r2SCAN run on LaNbN2 [Pnma] finished: formation energy = -1.5 eV per atom
r2SCAN run on Cu₂Au [P3̄m1] finished: magnetic moment = 0.0 μB per atom
an estimate of Ce³⁺'s light (r²SCAN+U ΔSCF and a learned potential's force constants, scaled to measurement) run on Gd3Ga5O12 [Ia-3d] finished: estimated energy of Ce³⁺'s 5d-4f emission = 2.46 eV
r2SCAN run on ErAsO4 [I41/amd] finished: volume = 13 Å³ per atom
HSE06 run on ordered Mg₀.₂Zn₀.₈Te [P3m1] finished: calculated band gap = 2.2 eV
r2SCAN run on ordered BeSnAs₁.₅P₀.₅ [C2] finished: bulk modulus = 71 GPa
G₀W₀@r²SCAN run on Sr6MgHf(BO3)6 [R-3] finished: calculated band gap by G0W0 = 7.93 eV
HSE06 without dispersion (on r²SCAN+rVV10's structures) run on CoMoC₂O₄N₂H₈ [P2₁/c], scheme: MBD-FI, parts: layers finished: exfoliation energy in HSE06 without a dispersion term = -0.7 meV/Å²
the study of doping limits (r²SCAN, against HSE06's band edges) run on LiNbWO6 [P-421m] finished: n-type doping limit below the conduction-band bottom = 0.91 eV
r²SCAN+rVV10 run on Li₂HgSnSe₄ [Pc] finished: calculated band gap = 1.7 eV; vs measured: Li2HgSnSe4 (Pmn21): band gap 1.93 eV (single crystal)
r²SCAN+D4 run on HoTeI [Pmmn] finished: shear modulus = 14 GPa, Young's modulus = 33 GPa
r2SCAN run on Hf₅N₄ [I4/m] finished: volume = 13 Å³ per atom
PBEsol run on rock salt YBi [Fm3̄m] finished: magnetic moment = 0.0 μB per atom
r2SCAN run on Mo₁₆Ni₃₁Sn [Fmm2] finished: density = 9.82 g/cm³, energy above competing phases = 42 meV/atom, cohesive energy = 4.96 eV/atom, states at Fermi level = 0.69 per eV per atom
r2SCAN run on Lu₃SbO₇ [Cmcm] finished: density = 9.01 g/cm³, energy above competing phases = -31 meV/atom, cohesive energy = 6.38 eV/atom
r²SCAN+rVV10 run on Pd₂Se₃ [R3̄m] finished: bulk modulus = 67 GPa
r²SCAN+rVV10 run on Ti₄PbC₃ [P6₃/mmc] finished: shear modulus = 126 GPa, Young's modulus = 306 GPa
r2SCAN run on CaZn2P2 [P-3m1] finished: formation energy = -0.8 eV per atom
r2SCAN run on K₃AlO₃ [C2/m] finished: formation energy = -2.2 eV per atom
r²SCAN+rVV10 run on Cd3Pd(H2PO3)8·4H2O [P1] finished: bulk modulus = 38 GPa
r2SCAN run on Hf₃Ru₄In [Im3̄m] finished: formation energy = -0.7 eV per atom
r²SCAN+rVV10 run on MgGe₂Se₄ [R3m] finished: volume = 23 Å³ per atom
r2SCAN run on (001)-oriented Nb₃NiSi₃ surface [C2/m], non-spin-polarized finished: work function = 4.3 eV
r2SCAN run on Zr₄Ru₂In₅ [P2/m] finished: calculated band gap = 0.0 eV